Formula	Symmetry	Case	Method	Remark	Result	observed
LaAsS	Pnma, no. 62	-	r2SCAN meta-GGA	-	volume 24 Å^3/atom	-
U3BiN	Pm-3m	-	r2SCAN meta-GGA	-	volume 23 Å^3/atom	-
Mo2Lu2O7	I4_1/a, no. 88	-	r2SCAN+U	-	volumetric mass density 8.18 g/cm3; formation energy with respect to competing phases 5 meV per atom	-
Pd2PbSn3	R3m	-	DFT (PBEsol)	metallic, and in good metals electrons carry most of the heat	Debye average elastic wave velocity (vm) 1.66 km/s; maximum sound velocity over all directions 3.59 km/s; min. single-crystal sound speed (all directions) 1.34 km/s; Zac (polycrystalline) 32.5 MRayl; amorphous limit of the lattice thermal conductivity at room temperature from the Cahill model 0.43 W m⁻¹ K⁻¹	-
Pd14Co3Rb2	R-3m, no. 166	-	the learned potential PET-OMATPES	-	energy above the crystal of the most stable alternative structure found, with both relaxed and evaluated by a machine-learned potential 60 meV per atom	-
PtTmP	P-6m2, no. 187	-	r2SCAN meta-GGA	4f moments left out	net magnetic moment μ 0.0 Bohr magnetons per atom	-
Mn2VBr6	P2/m	-	r2SCAN+rVV10	-	energy separation between spin-up and spin-down conduction band minima 0.97 eV	-
Rb2MgHfS4	C2	-	HSEsol	-	formation energy -1.5 eV/atom	-
CrS	Fm-3m, no. 225	-	r2SCAN meta-GGA	-	volumetric mass density 4.33 g/cm3; cohesion energy 4.11 eV/atom; total density of states (TDOS) at EF 0.375 per eV per atom	CrS (phase not stated): density = 3.97 g/cm³ (powder), cohesive energy = 824 kJ/mol (heats of formation)
cubic Rb2SiF6	Fm-3m, no. 225	-	HSE06 hybrid DFT	-	formation energy -3.3 eV/atom	formation enthalpy = -2838 kJ/mol (single crystal, 298 K)
NpSe3	P2_1/m, no. 11	-	r2SCAN+rVV10	the magnetic order is undecided	net magnetic moment μ 0.0 Bohr magnetons per atom	-
magnesite (MgCO3)	-	-	r2SCAN0	-	volume 9 Å^3/atom	volume = 9.32 Å³/atom (diffraction)
Fe4B6O13	I-42m, no. 121	-	r2SCAN+U	-	net magnetic moment μ 0.0 Bohr magnetons per atom	-
Pb2FeO6P	Cmcm, no. 63	-	r2SCAN+U	-	calculated lowest direct bandgap 0.76 eV	-
CoCuF6	C2/c, no. 15	-	r2SCAN+U	-	formation energy -1.9 eV/atom	-
Gd2Fe2Ru3Ga9	I4/mmm	-	r2SCAN meta-GGA	-	net magnetic moment μ 0.0 Bohr magnetons per atom	-
IrSeI	P6_3mc, no. 186	-	r2SCAN+D4	-	net magnetic moment μ 0.0 Bohr magnetons per atom	-
La9P	P-31m	no spin	r2SCAN meta-GGA	-	volume 37 Å^3/atom	-
Cu2BaF7	Imma, no. 74	-	r2SCAN meta-GGA	-	volume 15 Å^3/atom	-
Os2ThSi2	I4/mmm, no. 139	-	r2SCAN meta-GGA	-	net magnetic moment μ 0.0 Bohr magnetons per atom	-
Ca2MgP2	Pmc21	-	r2SCAN meta-GGA	-	volumetric mass density 2.31 g/cm3; formation energy with respect to competing phases 99 meV per atom; cohesion energy 3.68 eV/atom	-
RhCs2H5	Cmcm, no. 63	-	HSE06 hybrid DFT	-	calculated bandgap 2.4 eV	-
AuNiF4	P2/m, no. 10	-	r2SCAN+U	-	calculated bandgap 1.1 eV	-
MnTl2O4	P-3m1, no. 164	-	r2SCAN+rVV10	-	net magnetic moment μ 0.0 Bohr magnetons per atom	-